We ran GFN1-xTB (tight binding) on ordered Ge0.1875Si0.8125 (Cm) (-1% uniaxial strain along [100]) and found that its volume is 22.2 A^3/atom.

We ran DFT (PBEsol) on PdIn (Pm-3m) (-1% uniaxial strain along [110]) and found that its volume is 17.0 A^3/atom.

We ran DFT (PBE) on NbAsO5 (P4/nmm) (-2% uniaxial strain along [110]) and found that its CBM effective mass is 0.50 mₑ.

When ordered Zr0.25Ti0.75O2 (Cm) (+3% uniaxial strain along [100]) is calculated with DFT (PBEsol), the largest O–ligand distance in the first coordination shell is 2.188 angstrom and the avg. transverse strain ε_T is -1.061 %.

We ran r2SCAN meta-GGA on Zr2WVO8 (Cmmm) (-1.5% biaxial strain in the (001) plane) and found that its DOS near E_F (about ±0.4 eV) is 0.321 states/eV per atom, its spin polarisation near the Fermi level is 72.35 %, its maximum local spin moment is 1.889 Bohr magnetons, its E(ε) − E(0) is 6.066 meV atom⁻¹ and its mean in-plane stress σ_∥ (positive = tensile) is -5.135 GPa.

When Ti2NbC2N (I4mm) is calculated with PET-OMat-S (machine-learned potential), the volume is 10.5 A^3/atom.

When Ag2NiSn (Fm-3m) (at 3 GPa) is calculated with DFT-LDA, the computed electronic band gap is 0.00 eV.

When hexagonal NbSi2 (+3% uniaxial strain along [1-100]) is calculated with PET-OMat-S (machine-learned potential), the volume is 15.1 A^3/atom. In the lab, unstrained NbSi2 (P6222) shows a volume of 14.60 Å³/atom (diffraction).

We ran DFT (PBEsol) on Sr2RuNbO6 (P4/mmm) (-2% uniaxial strain along [001]) and found that its net magnetic moment μ is 0.05 Bohr magnetons per atom.

We ran DFT (PBE) on AgAu3S2 (C2/m) (remark: doubtful: the gap is so narrow that the bands may be inverted) and found that its hole effective mass (harmonic mean over directions) is 1.690 mₑ.

When HfZrSnO6 (P3m1) (at 15 GPa) is calculated with WC, the computed electronic band gap is 2.96 eV.

We ran DFT (PBEsol) on Ba2InNbO6 (P4/mmm) (+3% biaxial strain in the (001) plane, other dimensions held) and found that its ⟨d_NN⟩ is 2.213 angstrom, its minimum distance from Ba to its nearest neighbors is 2.877 angstrom and its largest Ba–ligand distance in the first coordination shell is 3.093 angstrom.